DyMn2O6 (space group P-31m) by PBEsol -> volume per atom 11 Å^3/atom
CaMn2Bi2 (space group I4/mmm, tetragonal), at p = 0.5 GPa by PBEsol+SOC -> net spin moment 0.0 μB/atom
In3AlP3Sb (space group R3m, rhombohedral) by SG4 -> enthalpy of formation -0.1 eV/atom
KRbLaSbSe4 (space group P2/m, monoclinic) by PBEsol (remark: without LO-TO splitting) -> highest-frequency Γ mode without LO–TO splitting 175 1/cm
HfZr3Pd6Ag2 (space group I4mm, tetragonal) by SevenNet-0 (machine-learned potential) -> vt (polycrystal) 1.545 km s⁻¹, θD from the mean sound velocity 199.6 K
CaHfN2 (space group I-42d, tetragonal) by LAK (remark: doubtful: it includes the strain energy of another functional's geometry) -> enthalpy of formation -1.6 eV/atom
In4GaP4Sb (space group Imm2) by optB88-vdW -> volume per atom 27 Å^3/atom
zinc-blende CuO, +2.4% strain applied along the [110] axis by PBEsol -> volume per atom 11 Å^3/atom [observed: unstrained CuO (C2/c): volume 10.11 Å³/atom (diffraction)]